When WGa [I41/amd, No. 141] is calculated with r²SCAN, the average volume per atom is 15.2 Å3/atom.
When AlCrRh4Ga2 [P4/mmm] (at 12 GPa) is calculated with r²SCAN, the average volume per atom is 12.8 Å3/atom.
When Co2Cu3In5 [P3m1] (at 16 GPa) is calculated with GGA-PBEsol (remark: doubtful: the cells may be in different spin or electronic states, so their differences needn't come from the stated change), the average volume per atom is 14.9 Å3/atom.
When AuCu3-type PuAl3 is calculated with GGA-PBEsol, the average volume per atom is 18.6 Å3/atom.
When Cs6BiSbSe6 [R3m, No. 160] is calculated with GGA-PBEsol, the average volume per atom is 39.7 Å3/atom.
Experiment gives NbSi2 (P6422) a volume of 14.60 Å³/atom (diffraction). When hexagonal NbSi2 is calculated with PET-OMat-S (machine-learned potential), the average volume per atom is 14.8 Å3/atom.
When Cs2NaZnF6 [Fm-3m] (+1% biaxial strain in the (111) plane) is calculated with GGA-PBEsol, the average volume per atom is 16.6 Å3/atom.
We ran r²SCAN on Na2SiN2 [C2/m, No. 12] and found that its average volume per atom is 15.4 Å3/atom.
We ran rev-vdW-DF2 on SbS2 [C2/m, No. 12] and found that its average volume per atom is 23.4 Å3/atom.
In the lab, USeAs (P4/nmm) shows a volume of 22.11 Å³/atom (diffraction). We ran mBEEF on USeAs [P4/nmm] and found that its average volume per atom is 22.5 Å3/atom.
Measurements on HgSe (F-43m) find a volume of 27.98 Å³/atom (diffraction). When NaCl-type HgSe (NaCl-type starting structure) is calculated with LDA, the average volume per atom is 22.3 Å3/atom.
We ran GGA-PBEsol on ZrPt2Ni [I4/mmm, No. 139] and found that its average volume per atom is 15.1 Å3/atom.
Measurements on Ba2MgWO6 (Fm-3m) find a volume of 13.35 Å³/atom (diffraction). When cubic double perovskite Ba2MgWO6 is calculated with GGA-PBEsol, the average volume per atom is 13.2 Å3/atom.
We ran GGA-PBEsol on CuPt-ordered In2AsSb [R3m] (at 4 GPa) and found that its average volume per atom is 29.3 Å3/atom.
When Sr2Ca2Sb2Se [I4/mmm, No. 139] is calculated with r²SCAN, the average volume per atom is 35.0 Å3/atom.
We ran r²SCAN on La5OsSe4 [I4/m, No. 87] and found that its average volume per atom is 29.0 Å3/atom.
When Pt2AgIn4 [R-3m, No. 166] is calculated with HISS, the average volume per atom is 22.0 Å3/atom.
We ran HSE06 on Mg3Al2P4 [C2/c] (at 6 GPa) and found that its average volume per atom is 18.1 Å3/atom.
When Cs2ScI5 [P4/mmm, No. 123] (uniaxial [001] strain of +1.5%) is calculated with PET-OMat-S (machine-learned potential), the average volume per atom is 53.2 Å3/atom.
We ran r²SCAN on Hf2Ni2AlAs [I-42d, No. 122] (uniaxial [001] strain of +1%) and found that its average volume per atom is 16.8 Å3/atom.
When NbSi [P63/mmc, No. 194] is calculated with GGA-PBEsol, the average volume per atom is 15.7 Å3/atom.
When C14H14Cl2N2O4Pt (C2/c) at ambient pressure is measured, the volume is 10.99 Å³/atom (150 K, diffraction). When C14H14Cl2N2O4Pt [C2/c, No. 15] (pressurized to 6 GPa) is calculated with rVV10, the average volume per atom is 8.7 Å3/atom.
When Ca2PbBiO6 [R3, No. 146] is calculated with r²SCAN, the average volume per atom is 14.7 Å3/atom.
When Pb3Sn2Se5 [I4/mmm, No. 139] ((001) in-plane biaxial strain of +1%) is calculated with vdW-DF2, the average volume per atom is 32.8 Å3/atom.
Experiment gives YRu3B2 (P6/mmm) a volume of 13.13 Å³/atom (diffraction). We ran HSE06 on YRu3B2 [P6/mmm, No. 191] and found that its average volume per atom is 12.9 Å3/atom.
We ran PET-OMat-S (machine-learned potential) on Ba3FeNb2O9 [P-3m1, No. 164] and found that its average volume per atom is 14.4 Å3/atom.
We ran GGA-PBEsol on Ru2Co3Ni [Pm, No. 6] (pressurized to 4.5 GPa) and found that its average volume per atom is 11.2 Å3/atom.
When Li2N2C2SO [Pm, No. 6] is calculated with rev-vdW-DF2, the average volume per atom is 15.0 Å3/atom.
When Ag2HgGeSe4 [Pmn21, No. 31] is calculated with N12, the average volume per atom is 26.4 Å3/atom.
We ran SevenNet-l3i5 (machine-learned potential) on NbCo8 [I4/mmm, No. 139] and found that its average volume per atom is 11.5 Å3/atom.
When La3InTe6 [R3m, No. 160] is calculated with r2SCAN+D3(BJ), the average volume per atom is 37.5 Å3/atom.
When Ta2WB6 [R-3m, No. 166] (uniaxial [11-20] strain of -2%) is calculated with MS-PBEl, the average volume per atom is 9.0 Å3/atom.